Simulation summary

According to PET-OMat-S (machine-learned potential), C2 N2 Nb1 Ta3 [P3m1] (remark: without LO-TO splitting) has a highest zone-center phonon frequency of 644 cm⁻¹.
At the rigid-ion Morse (force field) level, BaSc2Si2O8 [P-3] (remark: doubtful: it relaxed to a cell whose proportions differ from the given one's by over 8%) shows a lowest optical phonon at the zone centre (negative if imaginary) of 83.98 cm⁻¹.
According to GGA-PBE, Sn2CGe [Cm] has a density of states within about 0.4 eV of the Fermi level of 0.188 states/eV per atom.
According to GGA-PBE, Ir1 Ni1 Si2 [Pmn21] ((001) biaxial strain, ε_∥ = +3%, ε_⊥ = 0) has a density of states within about 0.2 eV of the Fermi level of 0.193 states/eV per atom, an energy relative to the unstrained cell of 31.20 meV/atom and a mean in-plane stress, positive in tension of 11.59 GPa.
According to SCAN, Cd1 Mn1 S3 Zn1 [Imm2] ((001) biaxial strain, ε = +1.5%) has a largest spin moment on one atom of 4.237 μB.
At the PBE+D3(BJ) level, ordered W0.5Mo0.5Te2 [Cm] (P = 4 GPa) shows a longest distance from Te to its first shell of neighbours of 2.707 Å and a change in volume of -6.504 %.
According to PET-MAD-S 1.6 (machine-learned potential), Ta4NbN5 [P-6m2] has a bulk modulus of 269 GPa.
According to rev-vdW-DF2, Bi1 Cu1 H4 [Cmmm] (P = 2 GPa) has a lattice constant a of 6.219 Å, a lattice constant b of 6.917 Å, a lattice constant c of 3.038 Å, a density of 7.028 g/cm³, a mean distance to the nearest neighbour of 1.758 Å and a shortest distance from Cu to its first shell of neighbours of 1.601 Å.
According to GGA-PBE, Au3 Co3 Fe2 [P-4m2] has a density of states within about 0.2 eV of the Fermi level of 0.833 states/eV per atom, a spin polarisation near the Fermi level of -64.59 % and a largest spin moment on one atom of 2.976 μB.
In the lab, CrSi2 (P6422) at ambient pressure shows a volume of 12.02 Å³/atom (diffraction). According to rSCAN, hexagonal chromium disilicide (P = 1.5 GPa) has a volume of 11.5 Å³ per atom.
At the revTPSS level, Ir1 O8 Ru3 [C2/m] (remark: doubtful: it includes the strain energy of another functional's geometry) shows a formation energy of -0.89 eV per atom.
Measurements on unstrained AgSbS2 (miargyrite, C2/c) find a band gap of 1.7 eV. According to r²SCAN, alpha-AgSbS2 [C2/c] (+1.5% uniaxial strain along [001]) has a calculated smallest direct gap of 1.732 eV.
As measured, Ga0.5Al1.5O3 (alloy, R-3c) has a band gap of 7.88 eV (film, XPS energy-loss onset). According to PBE0@PBE, ordered Ga0.5Al1.5O3 [R3] (shear strain of +5.4% between the [11-20] and [0001] directions) has a calculated band gap of 7.34 eV.
At the GGA-PBEsol level, Cd1 Cu1 Na1 Te2 [P-4m2] (remark: doubtful: the gap is so narrow that the bands may be inverted) shows a mean electron effective mass of 0.05 electron masses.
According to r²SCAN, C1 Ge2 Si2 Zr1 [Cm] has a density of 4.691 g/cm³, a mean distance to the nearest neighbour of 2.106 Å, a lattice constant a of 13.22 Å, a lattice constant b of 3.095 Å, a lattice constant c of 5.800 Å and a β of the conventional cell of 114.7 °.
According to SevenNet-l3i5 (machine-learned potential), cubic strontium hafnate has a volume of 14.2 Å³ per atom.
At the r²SCAN level, platinum diantimonide [Pa-3] (using the AuSb2 cell parameters) shows a lowest optical phonon at the zone centre (negative if imaginary) of 71.67 cm⁻¹.
At the GGA-PBEsol level, O8 Ti2 V1 W1 [C222] shows a longest distance from V to its first shell of neighbours of 2.006 Å.
According to LDA, Al1 B3 N3 P1 [Pmm2] (P = 1.5 GPa) has a calculated smallest direct gap of 1.365 eV.
In experiments on In0.5Al0.5N (alloy, wurtzite, P63mc), the optical gap is 2.56 eV (film, sputtered on sapphire, degenerate n-type 10^20-10^21 cm-3, Burstein-Moss shifted). According to GGA-PBE, ordered In0.5Al0.5N [P3m1] has a calculated band gap of 0.62 eV.
According to r²SCAN, Ga1 In3 Se2 Te2 [F222] has a formation energy of -0.39 eV per atom.
At the rSCAN level, Li2AuBi [F-43m] (at 7.5 GPa) shows a density of states within about 0.2 eV of the Fermi level of 0.087 states/eV per atom.
According to GGA-PBE, Hf3 Si5 W4 [Cm] ((001) biaxial strain, ε = -1.5%) has a longest distance from Hf to its first shell of neighbours of 3.516 Å and a strain normal to the (001) plane of 1.203 %.
In experiments on CoPt (P4/mmm), the volume is 13.34 Å³/atom (diffraction). At the MEAM (force field) level, L10 CoPt shows a volume of 13.5 Å³ per atom.